Computed values

We ran PET-OMat-S (machine-learned potential) on SrSe2 in C2/c and found that its volume per atom is 30.2 Å³ per atom.
When tetragonal KTlS2 in No. 140 is calculated with DFT (r2SCAN), the average ε_∞ is 5.482 and the zero-frequency electronic refractive index (directional average) is 2.341.
We ran DFT (r2SCAN) on monoclinic La6P2Se3S in No. 5 and found that its volume per atom is 27.8 Å³ per atom.
When rhombohedral In2BiSe in No. 166 is calculated with DFT (PBEsol), the bulk modulus B is 53 GPa.
We ran DD-RSH-CAM on orthorhombic Ga3Al2P5 in No. 44 and found that its calculated E_g is 2.30 eV.
When tetragonal ZrAuZn2 in No. 123 is calculated with PET-OMAD-S (machine-learned potential), the elastic stiffness c44 is 68.12 GPa, the VRH Poisson's ratio is 0.319, the longitudinal acoustic velocity (polycrystalline average) is 4.091 km/s, the isotropic aggregate V_S is 2.111 km/s and the Debye temperature Θ_D from the average sound velocity is 274.6 K.
Experimentally, Ni2SiO4 (Pnma) has an ordered moment of 2.03 μB (for Ni, 2 K, neutron powder diffraction). When Ni2SiO4 in Fd-3m is calculated with r2SCAN+rVV10, the maximum site-projected spin moment is 1.681 μB.
We ran SevenNet-l3i5 (machine-learned potential) on monoclinic LaIn2BiTe4 in No. 10 (biaxial ε_∥ = +1.2%, (001) plane) and found that its volume per atom is 37.2 Å³ per atom.
We ran WC on hexagonal CdGa in No. 187 (remark: doubtful) and found that its average electron speed at the Fermi level is 11.58 10⁵ m/s.
When monoclinic TaNbW2C2 in No. 6 is calculated with PBEsol+DMFT, the maximum PM-phase persistent d-shell moment is 0.000 μB, the max. instantaneous d moment is 1.681 μB and the m*/m_band is 1.018.
We ran BEEF-vdW on NbTa2Ru3 in Cmmm (remark: doubtful: the cell and its end members may not have kept one structure) and found that its mixing enthalpy with respect to Cmmm NbTa5 and Cmmm NbRu5 is -181.6 meV/atom.
We ran HISS on tetragonal titanium orthosilicate in No. 88 and found that its calculated E_g (direct) is 5.015 eV.
We ran SevenNet-l3i5+D3(BJ) (machine-learned potential) on tetragonal YBiO2I2 in No. 99 and found that its volume per atom is 24.3 Å³ per atom.
When orthorhombic LaCo2Ga5 in No. 71 is calculated with hybrid DFT (HSE06), the enthalpy of formation is -0.34 eV per atom.
We ran DFT (PBEsol) on tetragonal copper zinc tin sulphide in No. 121 (+1.5% strain applied along the [100] axis) and found that its strain energy E_s is 0.677 meV/atom and its σ_uniaxial (tensile > 0) is 0.768 GPa.
We ran DFT (LDA) on tetragonal ZrTi2Al2 in No. 127 (remark: doubtful: it includes the strain energy of another functional's geometry) and found that its enthalpy of formation is -0.31 eV per atom.